When CdIn2Se4 (P-42m) is calculated with PBE+D3(BJ), the computed energy band gap is 0.91 eV. In experiments on it, the band gap is 1.61 eV (pseudocubic, 300 K, indirect, optical).

We ran PW91 on Co₃Fe (Pm-3m) and found that its computed energy band gap is 0.00 eV.

We ran GW (G0W0 from PBE) on YScSi2O7 (C2) and found that its computed energy band gap is 7.63 eV.

We ran HSE06@PBE on WMoO6 (P4/mmm) (at 3 GPa) and found that its computed energy band gap is 1.79 eV.

When BaS₂ (C2/c) (+3% biaxial strain in the (001) plane) is calculated with HSE06@PBE, the computed energy band gap is 2.73 eV. In experiments on BaS2 (C2/c), the band gap is 2.72 eV (nanostructure, diffuse reflectance).

When β-BiI (+3.6% biaxial strain in the (100) plane, other dimensions held) is calculated with HSE06@PBE, the computed energy band gap is 0.86 eV. Experiment gives BiI (C2/m) a band gap of 0.14 eV (ARPES on cleaved).

When a free-standing 2D crystal of MoTe₂ (-0.5% biaxial strain in its plane) is calculated with DFT-HSE06, the computed energy band gap is 1.60 eV.

We ran DFT-r2SCAN on W2SeTe3 (P3m1) (-2.4% biaxial strain in the (0001) plane, other dimensions held) and found that its computed energy band gap is 0.74 eV.

When KLaHfTiO₆ (F-43m) (at 4 GPa) is calculated with rSCAN, the computed energy band gap is 2.89 eV.

When a free-standing 2D crystal of ZrNBr (-2% biaxial strain in its plane) is calculated with HSE06@PBE, the computed energy band gap is 3.37 eV.

When a free-standing 2D crystal of WMoSe₄ (+2.4% uniaxial strain along a shortest lattice vector, other dimensions held) is calculated with DFT (LDA), the computed energy band gap is 1.46 eV.

When SrO (P4/nmm) is calculated with DFT (LDA), the computed energy band gap is 3.05 eV. Experimentally, SrO (Fm-3m) has a band gap of 5.8 eV.

We ran DFT-PBEsol on CdS (F-43m) (on the lattice of CdSe) and found that its computed energy band gap is 0.73 eV. When unstrained CdS (hexagonal, P63mc) is measured, the band gap is 2.42 eV.

When Cd₄SSeTe₂ (P-42m) is calculated with GLLB-SC, the computed energy band gap is 1.20 eV.

We ran HSE06@PBE on SnSiSe₂F₂ (Pmn2₁) (on the lattice of SnSiS2F2) and found that its computed energy band gap is 1.34 eV.

When Ba₂TiSnO₆ (P4/mmm) (+1% uniaxial strain along [100]) is calculated with DFT-PBEsol, the computed energy band gap is 2.32 eV.

We ran DFT-PBEsol on MgCdHgTe₃ (P3m1) and found that its computed energy band gap is 0.27 eV.

We ran PBE0 on TiSiO₄ (Cmmm) (on the lattice of HfSiO4) and found that its computed energy band gap is 3.22 eV.

When ZrBr₂ (Fm-3m) is calculated with BLYP, the computed energy band gap is 0.00 eV.

We ran rVV10 on cubic perovskite PbSnO₃ and found that its computed energy band gap is 0.89 eV. In experiments on PbSnO3 (Fd-3m), the band gap is 2.8 eV (powder, UV-vis diffuse reflectance).

We ran DFT-PBE on ZnSO₄ (I-4) and found that its computed energy band gap is 4.50 eV.

We ran DFT (LDA) on Ga₃Al₃P₄As₂ (Pmm2) and found that its computed energy band gap is 1.18 eV.

We ran GW (G0W0 from PBE) on Ga3AlAs4 (P3m1) and found that its computed energy band gap is 1.34 eV. As measured, Ga0.75Al0.25As (alloy, F-43m) has a band gap of 1.81 eV (film, 300 K, direct, reflectivity).

We ran RPBE+SOC on fluorite-type CoSi2 (Fm-3m) and found that its computed energy band gap is 0.00 eV.